DFT results

DFT-r2SCAN gives the (100) tetragonal Hg3SeTe2 surface [I-4m2] (t_film = 6.8 Å) an EA of 4.36 eV.

DFT-PBEsol predicts that a neutral Cl vacancy in a sheet of LuInAsCl (36-atom supercell, referenced to the pure elements) has an E_f of 4.31 eV.

DFT-PBEsol gives a (0001) thin film of elemental silver (thickness ≈ 7 Å, Cu substituted for the outermost Ag) a density of states within about 0.2 eV of the Fermi energy of 0.364 states/eV per atom.

DFT-PBEsol predicts that monoclinic FePdSnPb3 [C2] has a density of states within about 0.4 eV of the Fermi energy of 0.725 states/eV per atom, an electron spin polarization in an energy window around E_F of -37.18 %, a largest local magnetic moment (spin contribution) of 2.451 μ_B and an alloy formation enthalpy from the I422 parent compounds FePdPb4 and FePdSn4 of 15.72 meV per atom.

PET-OMAD-S (machine-learned potential) gives neutral interstitial Sn in monoclinic SnGe2Sb6S3Te9 [Cm] (42-atom supercell, referenced to the pure elements) (remark: doubtful: it includes the strain energy of another functional's geometry) an E_f of 0.45 eV.

PET-MAD-S 1.6 (machine-learned potential) predicts that monoclinic Bi4Se3SI4 [Pm] has an elastic-constant Debye temperature T_D of 100.4 K.

DFT-PBE predicts that a neutral O vacancy (site 1 of 2) in trirutile iron tellurate (36-atom supercell) (remark: not the ground state) has a density of states within about 0.4 eV of the Fermi energy of 0.492 states/eV per atom, an electron spin polarization in an energy window around E_F of -43.27 %, a cell spin magnetic moment of 29.75 μ_B and a largest local magnetic moment (spin contribution) of 3.416 μ_B.

HSE06@PBE predicts that a sheet of Bi2OS2 [P4/nmm] (1 layer) has a computed E_g (direct) of 1.225 eV. In experiments on bulk Bi2OS2 (tetragonal layered, CeOBiS2 type, P4/nmm), the band gap is 0.99 eV (powder, diffuse reflectance).

PBEsol+D3(BJ) gives B3 zinc(II) oxide a V/N of 11.5 A^3/atom. When ZnO (P63mc) is measured, the volume is 11.90 Å³/atom (293 K, diffraction).

PBE+D3(BJ) predicts that an As-for-S substitution (site 3 of 5) in trigonal Mo4S5Se3 [P3m1] (doped with 5% arsenic) (remark: doubtful) has a computed widest gap in the density of states around E_F of 0.372 eV.

DFT (LDA) gives the (010) monoclinic Pt2GeSi surface [P2_1/m] (t_film = 7.3 Å) (remark: doubtful: it includes the strain energy of another functional's geometry) a surface energy of 1.55 J m-2.

rev-vdW-DF2 predicts that an ultrathin sheet of CdI2-type vanadium ditelluride (1L nanosheet) has an electron work function of 4.79 eV. Measurements on VTe2 (P-3m1) find a work function of 4.7 eV (film, 1 layer, (001) face, 300 K, synchrotron photoemission).